We ran PET-MAD-S 1.6 (machine-learned potential) on NbZrRuC (#187) and found that its Hill-averaged shear modulus G_H is 72.46 GPa, its isotropic Young's modulus in the Voigt–Reuss–Hill (VRH) scheme is 194.9 GPa, its elastic tensor component C11 is 351.7 GPa, its elastic tensor component C12 is 108.9 GPa, its elastic tensor component C13 is 146.7 GPa and its elastic tensor component C33 is 389.7 GPa. We ran DFT (PBEsol) on HgZnSe2 (#160) and found that its Hill-averaged shear modulus G_H is 19.17 GPa, its isotropic Young's modulus in the Voigt–Reuss–Hill (VRH) scheme is 51.64 GPa, its elastic tensor component C11 is 83.23 GPa, its elastic tensor component C12 is 40.95 GPa, its elastic tensor component C13 is 39.82 GPa and its elastic tensor component C33 is 100.5 GPa. When ZrSiC2 (#156) is calculated with DFT (PBEsol), the Hill-averaged shear modulus G_H is 52.07 GPa, the isotropic Young's modulus in the Voigt–Reuss–Hill (VRH) scheme is 141.3 GPa, the elastic tensor component C11 is 270.4 GPa, the elastic tensor component C12 is 93.74 GPa and the elastic tensor component C13 is 132.0 GPa. When cubic Rb2Se (at 0.5 GPa) is calculated with DFT (PBEsol), the Hill-averaged shear modulus G_H is 7.07 GPa, the isotropic Young's modulus in the Voigt–Reuss–Hill (VRH) scheme is 18.72 GPa, the elastic tensor component C11 is 28.81 GPa, the elastic tensor component C12 is 12.10 GPa and the elastic tensor component C44 is 6.32 GPa. We ran DFT (PBEsol) on HgZnS2 (#160) and found that its Hill-averaged shear modulus G_H is 22.35 GPa, its isotropic Young's modulus in the Voigt–Reuss–Hill (VRH) scheme is 60.31 GPa, its elastic tensor component C11 is 96.61 GPa, its elastic tensor component C12 is 47.22 GPa and its elastic tensor component C13 is 48.42 GPa. We ran PET-OMAD-S (machine-learned potential) on Pd (at 8 GPa) and found that its Hill-averaged shear modulus G_H is 42.95 GPa, its isotropic Young's modulus in the Voigt–Reuss–Hill (VRH) scheme is 121.3 GPa, its elastic tensor component C11 is 252.9 GPa, its elastic tensor component C12 is 218.6 GPa, its elastic tensor component C44 is 77.94 GPa and its ν (Hill average) is 0.412. As measured, Pd (Fm-3m) at ambient pressure has a shear modulus of 48 GPa (polycrystal, 298 K), a C11 of 224 GPa (single crystal, 298 K), a C12 of 177.1 GPa (single crystal, 293 K, ultrasonic) and a Poisson's ratio of 0.39 (polycrystal, 295 K). As measured, Pd (fcc, Fm-3m) at ambient pressure has a Young's modulus of 115 GPa (293 K, static) and a C44 of 72 GPa (300 K). We ran DFT (PBEsol) on GaAlPSb (#25) (-1.2% uniaxial strain along [010]) and found that its Hill-averaged shear modulus G_H is 37.36 GPa, its isotropic Young's modulus in the Voigt–Reuss–Hill (VRH) scheme is 94.73 GPa, its E_strain is 1.203 meV/atom, its tension-positive uniaxial stress is -1.284 GPa and its ν (Hill average) is 0.268. We ran DFT-LDA on delafossite CuGaO2 (#166) and found that its Hill-averaged shear modulus G_H is 64.96 GPa, its isotropic Young's modulus in the Voigt–Reuss–Hill (VRH) scheme is 175.4 GPa, its elastic tensor component C11 is 276.4 GPa, its elastic tensor component C12 is 102.7 GPa and its elastic tensor component C13 is 136.0 GPa. When GaAs (-2% biaxial strain in the (001) plane) is calculated with DFT (PBEsol), the Hill-averaged shear modulus G_H is 43.47 GPa, the isotropic Young's modulus in the Voigt–Reuss–Hill (VRH) scheme is 109.7 GPa, the E_strain is 7.328 meV/atom, the ν (Hill average) is 0.262 and the aggregate compressional wave velocity V_P is 4.993 km s⁻¹. Measurements on unstrained GaAs (F-43m) find a shear modulus of 46.6 GPa, a Young's modulus of 117 GPa, a Poisson's ratio of 0.24 and a longitudinal speed of sound of 5.2 km/s (293 K). We ran PET-OMAD-S+D3(BJ) (machine-learned potential) on MgZnSe2 (P63mc) and found that its Hill-averaged shear modulus G_H is 18.08 GPa, its isotropic Young's modulus in the Voigt–Reuss–Hill (VRH) scheme is 49.04 GPa, its elastic tensor component C11 is 83.16 GPa, its elastic tensor component C12 is 46.51 GPa, its elastic tensor component C13 is 39.27 GPa and its elastic tensor component C33 is 96.21 GPa. We ran PET-OMAD-S (machine-learned potential) on ZrPtSi (Pnma) and found that its Hill-averaged shear modulus G_H is 93.27 GPa, its isotropic Young's modulus in the Voigt–Reuss–Hill (VRH) scheme is 238.2 GPa, its ν (Hill average) is 0.277, its aggregate compressional wave velocity V_P is 5.281 km s⁻¹, its transverse elastic wave velocity in the polycrystal is 2.933 km s⁻¹ and its Debye temperature from elastic constants is 385.5 K. We ran MACE-MPA-0 (machine-learned potential) on NiAgCu2 (#139) and found that its Hill-averaged shear modulus G_H is 44.03 GPa, its isotropic Young's modulus in the Voigt–Reuss–Hill (VRH) scheme is 118.7 GPa, its elastic tensor component C11 is 156.2 GPa, its elastic tensor component C12 is 115.4 GPa, its elastic tensor component C13 is 116.6 GPa and its elastic tensor component C33 is 164.9 GPa. When Ga3AlAs4 (#115) is calculated with DFT (PBEsol), the Hill-averaged shear modulus G_H is 42.24 GPa, the isotropic Young's modulus in the Voigt–Reuss–Hill (VRH) scheme is 105.6 GPa, the ν (Hill average) is 0.250, the theoretical Vickers hardness (H_v, empirical model) is 6.379 GPa and the aggregate compressional wave velocity V_P is 5.091 km s⁻¹. When NaLaS2 (#166) is calculated with DFT (PBEsol), the Hill-averaged shear modulus G_H is 24.76 GPa, the isotropic Young's modulus in the Voigt–Reuss–Hill (VRH) scheme is 62.00 GPa, the elastic tensor component C11 is 94.83 GPa, the elastic tensor component C12 is 29.95 GPa and the elastic tensor component C13 is 23.91 GPa. When YAlN2 (P3m1) (+2% biaxial strain in the (0001) plane) is calculated with DFT (PBEsol), the Hill-averaged shear modulus G_H is 43.85 GPa, the isotropic Young's modulus in the Voigt–Reuss–Hill (VRH) scheme is 118.2 GPa, the elastic tensor component C11 is 187.9 GPa, the elastic tensor component C12 is 92.13 GPa and the elastic tensor component C13 is 109.6 GPa. When FeSeS (#10) (1 + 1 superlattice) is calculated with PET-OMat-S (machine-learned potential), the Hill-averaged shear modulus G_H is 101.3 GPa, the isotropic Young's modulus in the Voigt–Reuss–Hill (VRH) scheme is 239.7 GPa, the highest Γ-point phonon frequency of the simulation cell is 380.1 cm^-1, the ν (Hill average) is 0.182, the aggregate compressional wave velocity V_P is 6.553 km s⁻¹ and the transverse elastic wave velocity in the polycrystal is 4.084 km s⁻¹.